Compound & Symmetry & System & expt. & Method & Remark & Result \\
\hline
rhombohedral MgPSe₃ & R-3, #148 & - & volume 23.91 Å³/atom (diffraction) & DFT (LDA) & - & volume 22.4 Å³ per atom \\
Cs2PbZn2S4 & C2/m & - & - & DFT (LDA) & doubtful: it includes the strain energy of another functional's geometry & formation energy -0.98 eV per atom \\
tetragonal N₄Nb₂TaZr & P4mm, #99 & - & - & DFT (r2SCAN) & - & volume 11.0 Å³ per atom \\
tetragonal lanthanum niobate (LaNbO₄) & I4₁/a, #88 & +1.6% biaxial strain in the (001) plane, other dimensions held & unstrained LaNbO4 (monoclinic fergusonite, C2/c): band gap 4.35 eV (powder, UV-vis diffuse reflectance) & TM & - & calculated band gap 4.22 eV \\
rhombohedral Ag₂As₃CuSr₃ & R32, #155 & at 4 GPa & - & DFT-PBEsol & - & volume 22.2 Å³ per atom \\
monoclinic CdIn₃Mg₂Sc₆ & C2/m, #12 & - & - & DFT-PBEsol & - & density of states within about 0.4 eV of the Fermi level 0.891 states/eV per atom; shear modulus (Hill average) 36.50 GPa; Young's modulus (Hill average) 92.70 GPa; highest zone-centre vibration of the computed cell 285.4 cm⁻¹; Poisson's ratio (Hill average) 0.270; longitudinal speed of sound in a polycrystal 4.834 km/s \\
rhombohedral AsGa₆NP₄ & R3, #146 & - & - & hybrid DFT (HSE06) & - & formation energy -0.41 eV per atom \\
KRbAl2S4 & Pm & - & - & DFT (LDA) & - & volume 28.0 Å³ per atom \\
orthorhombic CN₂NbTi₂ & Amm2, #38 & - & - & SevenNet-0 (machine-learned potential) & - & volume 10.6 Å³ per atom \\
rhombohedral Ag₃NbSeTe₃ & R3m, #160 & - & - & PET-OMAD-S (machine-learned potential) & without LO-TO splitting & highest zone-center phonon 278 cm⁻¹ \\
rhombohedral CdMgSeTe & R3m, #160 & - & - & DFT (r2SCAN) & - & lowest optical phonon at the zone centre (negative if imaginary) 41.63 cm⁻¹; mean lattice thermal conductivity at 300 K 7.480 W/(m K); lattice thermal conductivity across the c axis at 300 K 8.042 W/(m K); mean lattice thermal conductivity at 300 K with a single isotope of each element 7.718 W/(m K) \\
rhombohedral MgPdSrZn & R3m, #160 & - & - & hybrid DFT (HSE06) & - & calculated band gap 0.00 eV \\
ScHfN & P-6m2 & - & - & DFT (r2SCAN) & - & density 8.509 g/cm³; mean distance to the nearest neighbour 2.364 Å; lattice constant a 3.163 Å; lattice constant c 10.70 Å; mean distance from the Hf site to its first shell of neighbours 2.924 Å \\
orthorhombic BrCl₅Sr₃ & Amm2, #38 & - & - & PET-OMat-S (machine-learned potential) & without LO-TO splitting & highest zone-center phonon 200 cm⁻¹ \\
trigonal Al₂Mg₂SeTe₄ & P-3m1, #164 & - & - & r²SCAN+D3(BJ) & - & lowest optical phonon at the zone centre (negative if imaginary) 28.61 cm⁻¹ \\
SnCl3 & C2/m & - & - & r²SCAN+D3(BJ) & - & lattice constant a 6.501 Å; lattice constant b 11.23 Å; lattice constant c 7.789 Å; density 2.723 g/cm³; mean distance to the nearest neighbour 2.313 Å; β of the conventional cell 105.1 ° \\
monoclinic Al₃As₂GaPSb & Cm, #8 & - & - & DFT (r2SCAN) & - & electron effective mass 0.18 electron masses \\
AlGa4N3O3 & Pmm2 & - & - & hybrid DFT (HSE06) & - & transverse speed of sound in a polycrystal 3.353 km/s; elastic Debye temperature 485.5 K \\
hexagonal potassium phosphide (K₃P) & P6₃/mmc, #194 & - & - & DFT (LDA) & doubtful: the gap is so narrow that the bands may be crossed or inverted & calculated smallest direct gap 0.217 eV \\
orthorhombic Al₃IrRh₂ & Cmmm, #65 & - & - & DFT (r2SCAN) & - & formation energy -1.13 eV per atom \\
paramontroseite VO2 & Pnma & - & - & HSE12s & - & largest spin moment on one atom 0.885 μB \\
hexagonal C₂GaTa₄Zn & P-6m2, #187 & - & - & PET-OMat-S (machine-learned potential) & - & bulk modulus 171 GPa \\
orthorhombic Ni₃Rh₂ & Immm, #71 & -0.5% biaxial strain in the (100) plane & - & DFT-PBEsol & - & volume 11.7 Å³ per atom \\
rhombohedral Ag₃NbS₃Se & R3m, #160 & - & - & PET-OMat-S (machine-learned potential) & - & formation energy -0.48 eV per atom \\
rhombohedral In₂SSe & R3m, #160 & - & - & hybrid DFT (HSE06) & - & lowest optical phonon at the zone centre (negative if imaginary) 43.38 cm⁻¹ \\
33R-silicon carbide & - & +3% biaxial strain in the (0001) plane, other dimensions held & unstrained SiC (hexagonal (synthetic moissanite), P63mc): size of the birefringence 0.043 (single crystal, at 589 nm); unstrained SiC (phase not stated): electronic permittivity 6.52 (300 K); unstrained SiC (β (cubic)): refractive index 2.63 (at 671 nm, approximate) & DFT (r2SCAN) & - & lowest optical phonon at the zone centre (negative if imaginary) 85.34 cm⁻¹; mean electronic relative permittivity 6.781; long-wavelength refractive index (mean over directions) 2.604; birefringence (extraordinary less ordinary index) -0.007 \\
rhombohedral Cs₄H₅K & R-3m, #166 & - & - & r²SCAN+SOC & - & volume 30.3 Å³ per atom \\
cubic Hg₃PbSe₄ & P-43m, #215 & - & - & PET-OMAD-S (machine-learned potential) & - & formation energy -0.20 eV per atom \\
cubic CrRh₃ & Pm-3m, #221 & - & - & DFT-PBEsol & - & volume 13.1 Å³ per atom \\
orthorhombic Ag₂S₃Si & Cmc2₁, #36 & - & - & hybrid DFT (HSE06) & - & calculated smallest direct gap 2.794 eV \\
TaMo7 & Cmmm & - & - & EAM (force field) & without LO-TO splitting & highest zone-center phonon 277 cm⁻¹ \\
CoAg7 & I4/mmm & - & - & DFT-PBEsol & not the ground state & volume 16.0 Å³ per atom \\